Simulation summary

According to PET-OMAD-S+D3(BJ) (machine-learned potential), HgZn4SSe4 in I-4m2 (remark: without LO-TO splitting) has a top optical phonon of 301 cm⁻¹.
At the r²SCAN level, ZrBiCuS4 in Imma (pressurized to 0.5 GPa) shows a longest distance from Zr to its first shell of neighbours of 2.610 Å and a change in volume of -0.686 %.
According to PET-OMat-S (machine-learned potential), HfCu2MgTe4 in I-42m has an elastic constant C44 of 14.59 GPa, a Poisson's ratio (Hill average) of 0.375, a longitudinal speed of sound in a polycrystal of 3.271 km/s, a transverse speed of sound in a polycrystal of 1.463 km/s and an elastic Debye temperature of 157.4 K.
At the PBEsol level, ZrLi2KCsSe4 in P2 (remark: without LO-TO splitting) shows a top optical phonon of 411 cm⁻¹.
At the LDA level, Ga2AgAsTe2 in I-4m2 shows a volume of 27 Å³ per atom.
According to PBEsol, HgLiN in R3m has a density of states within about 0.2 eV of the Fermi level of 0.254 states/eV per atom.
At the HSEsol level, Co4AgNb in F-43m (remark: doubtful; without LO-TO splitting) shows a top optical phonon of 389 cm⁻¹.
According to PET-OMAD-S (machine-learned potential), TaTiGe2 in Pmmm has a volume of 16 Å³ per atom.
According to r²SCAN, Nb2AsP in Pc has a shear modulus (Hill average) of 106.0 GPa, a Young's modulus (Hill average) of 266.7 GPa, a highest zone-centre vibration of the computed cell of 365.6 cm⁻¹, an energy of mixing from NbAs and NbP in the I41md structure of 17.61 meV/atom, a Poisson's ratio (Hill average) of 0.258 and a longitudinal speed of sound in a polycrystal of 6.700 km/s.
According to rev-vdW-DF2, GaBP2 in R3m (-1.5% uniaxial strain along [1-100]) has a volume of 16 Å³ per atom.
At the rVV10 level, TaZrTiSe6 in P3m1 (remark: without LO-TO splitting) shows a top optical phonon of 278 cm⁻¹.
According to PET-OMat-S (machine-learned potential), GaSb2BP4 in Pm has a volume of 23 Å³ per atom.
According to PBEsol, InAgAu4 in C2/m (uniaxially strained by -1.6% along [001]) has a lowest optical phonon at the zone centre (negative if imaginary) of 52.80 cm⁻¹.
At the LDA level, insoluble anhydrite (CaSO4) (uniaxially strained by -0.8% along [100]) shows an energy relative to the unstrained cell of 0.326 meV/atom and a uniaxial stress, positive in tension of -1.202 GPa.
According to r2SCAN+D4, Al2LiNaO4 in R-3m (1/1 superlattice) has a volume of 9 Å³ per atom.
At the r²SCAN level, Ag2Te in P63/mmc shows a volume of 25 Å³ per atom. Experimentally, Ag2Te (P21/c) has a volume of 22.58 Å³/atom (295 K, diffraction).